Simulation summary

[PBE0] K3Cr2P3S12 (space group P21/c, No. 14) (remark: it relaxed far from the starting structure): Cr spin magnetic moment ms = 2.81 Bohr magnetons
[r²SCAN0] ordered In0.5Al0.5P (space group I-42d, No. 122): calculated energy band gap = 3.15 eV; vs measured: In0.5Al0.5P (zincblende random alloy, F-43m): smallest direct gap 2.6 eV (film, low-temperature optical absorption)
[r²SCAN] antifluorite Na2S (space group Fm-3m): ΔEf = -1.27 eV per atom; vs measured: formation enthalpy -365 kJ/mol (298 K, thermochemical tables)
[r²SCAN] A15 Nb3Pb: ΔEf = 0.04 eV per atom; vs measured: formation enthalpy -0.1078 eV/atom (high-temperature direct synthesis calorimetry)
[PET-OMATPES (a learned potential that was trained on r²SCAN), at its own relaxed structure and not DFT's] Mo-Pt compound MoPt (space group Pmma, No. 51): ΔEf = -0.34 eV per atom
[HSEsol] ZnAl2O4 spinel (space group Fd-3m, No. 227): static k value = 8.3; vs measured: static permittivity 8.5 (spinel, ceramic, microwave frequency)
[LDA] ReO3-type ScF3: ε∞ = 2.28
[AM05] Cr3C2 (space group Pnma): lattice parameter a = 5.413 Å, lattice parameter b = 2.757 Å, c-axis lattice parameter = 11.341 Å; vs measured: a = 5.533, b = 2.829, c = 11.472 Å (diffraction, on the paper's own axes)
[BLYP] KYbW2O8 (space group C2/c) (remark: without LO-TO splitting): highest-frequency Γ mode without LO–TO splitting = 887 cm^-1
[revTPSS] wolframite InTaO4 (space group P2/c): ΔEf = -2.35 eV per atom
[PBE] delta-Ni2Si: lattice parameter a = 5.019 Å, lattice parameter b = 3.733 Å, c-axis lattice parameter = 7.074 Å; vs measured: a = 5.009 Å (powder, X-ray diffraction, on the paper's own axes)
[PBEsol] uraninite (UO2): net magnetization = 0.67 μB per atom
[vdW-DF2] ErPO4 (space group I41/amd): lattice parameter a = 6.965 Å, c-axis lattice parameter = 6.131 Å; vs measured: a = 6.851, c = 5.997 Å (xenotime, single crystal, single-crystal X-ray diffraction)
[HSE06+D3] Cs3Sb2Br9 (space group P-3m1, No. 164): ΔEf = -1.31 eV per atom
[vdW-DF2] CrF3 (space group R-3c): Cr spin magnetic moment ms = 2.35 Bohr magnetons; vs measured: ordered moment 3 μB (rhombohedral VF3 type, for Cr, neutron diffraction)
[MS2] HgCl2 (space group Pnma): lattice parameter a = 13.014 Å, lattice parameter b = 6.144 Å, c-axis lattice parameter = 4.345 Å; vs measured: a = 12.776, b = 5.986, c = 4.333 Å (on the paper's own axes)
[revPBE] rutile MnF2 (space group P42/mnm): longitudinal sound speed cl = 5.46 km/s, transverse acoustic velocity = 2.69 km/s, θD = 364 K; vs measured: longitudinal speed of sound 5.777 km/s (rutile, 298 K, isotropic Hill average from single-crystal elastic constants, ultrasonic pulse), transverse speed of sound 2.76 km/s (rutile, polycrystal), Debye temperature 393 K (from elastic constants)
[r²SCAN+D4] NaBO2 (space group R-3c, No. 167): volume per atom = 10.6 Å³/atom; vs measured: volume 11.08 Å³/atom (diffraction)
[B3LYP] ordered GaSn0.5Ge0.5S3 (space group Fdd2, No. 43): volume per atom = 26.6 Å³/atom; vs measured: volume 23.79 Å³/atom (298 K, diffraction)
[rVV10] NaCeP2Se6 (space group P21/c, No. 14) (remark: in its own antiferromagnetic order): net magnetization = 0.00 μB per atom
[B3LYP] corundum-type V2O3: V spin magnetic moment ms = 1.48 Bohr magnetons; vs measured: ordered moment 1.2 μB (for V)
[MS2] marcasite-type RuAs2 (space group Pnnm, No. 58): ΔEf = -0.49 eV per atom
[revPBE+D3] Fe2Ge3 (space group P-4c2): Fe spin magnetic moment ms = 0.00 Bohr magnetons
[optB86b-vdW] Ru2MnGe (space group Fm-3m) (remark: in its own antiferromagnetic order): net magnetization = 0.00 μB per atom
[revPBE+D3] Sm4GaSbS9 (space group Aea2, No. 41): ΔEf = -1.69 eV per atom
[RPBE] IrAs3 (space group Im-3): lattice parameter a = 8.632 Å; vs measured: a = 8.467 Å (skutterudite, 298 K)
[r²SCAN] monoclinic B2S3 (space group P21/c, No. 14): volume per atom = 21.3 Å³/atom; vs measured: volume 20.04 Å³/atom (diffraction)
[LAK] Zr2SnC MAX phase: lattice parameter a = 3.416 Å, c-axis lattice parameter = 14.773 Å; vs measured: a = 3.358, c = 14.57 Å (211 MAX phase)
[PBE+D3] xenotime TmPO4: highest Γ-point phonon frequency including LO-TO splitting = 1160 cm^-1
[r²SCAN+D3] K2Sn2S5 (space group C2/c): lattice parameter a = 11.044 Å, lattice parameter b = 7.698 Å, c-axis lattice parameter = 11.617 Å, lattice angle β = 108.18 °
[PBE] BiTaO4 (space group Pnna): ΔEf = -2.22 eV per atom
[HSEsol] bismuth manganese telluride (Bi2MnTe4) (space group R-3m, No. 166): K0 = 32 GPa